Mn2Co4SiAs (I41/amd); r²SCAN; magnetization M 1.38 μB/atom
tetragonal Ti6Pb5GeO18 (P4mm); r²SCAN+rVV10; average volume per atom 12.8 Å³/atom
orthorhombic dicobalt nitride (Pnnm); r²SCAN; rigidity modulus 98 GPa; Young's modulus E 252 GPa
AlTiSe3 (Pnma); r²SCAN+rVV10; average volume per atom 21.9 Å³/atom
orthorhombic BiTa7P (Amm2); r²SCAN+rVV10; magnetization M 0.00 μB/atom
trigonal Ti2MgCN2 (P-3m1); r²SCAN; bulk elastic modulus 231 GPa
cubic Fe2Ta (Fd-3m); r²SCAN; rigidity modulus 101 GPa; Young's modulus E 258 GPa; vs experiment: Fe2Ta (P63/mmc): Young's modulus = 282 GPa (nanoindentation)
hexagonal Nb2RuO7 (P6_3/mmc); r²SCAN+rVV10; average volume per atom 10.1 Å³/atom
monoclinic RuFe3Ba2Ge4 (C2), double counting: fixed, bands: r2scan, kelvin: 600; r²SCAN+DMFT at 600 K with a fixed double counting, paramagnetic; DMFT gap in the paramagnetic phase 0.0 eV; maximum persistent local magnetic moment along one axis in the paramagnetic state (DMFT) 1.43 Bohr magnetons; largest equal-time local moment ⟨m_z²⟩^(1/2) from dynamical mean-field theory (DMFT) 2.16 Bohr magnetons
Ga2SnO3 (P-3m1); r²SCAN+rVV10; ρ 5.23 g/cm3; energy above the lowest-energy combination of other phases 351 meV/atom; cohesive energy 4.45 eV/atom; D(E_F) 0.14 per eV per atom
cubic GaFeTi2 (Fm-3m); r²SCAN; magnetization M 0.20 μB/atom
monoclinic GeIr2O5 (P2_1/c); r²SCAN; average volume per atom 10.5 Å³/atom